DFT results

formula, symmetry, case, method, result, measured
SrB₆, Pm3̄m, -, optB88-vdW, mean atomic volume 10 A^3/atom, -
defect chalcopyrite HgIn2Te4, I-4, on the r2SCAN+rVV10 structure, evGW0, computed direct band gap 1.52 eV, band gap 0.86 eV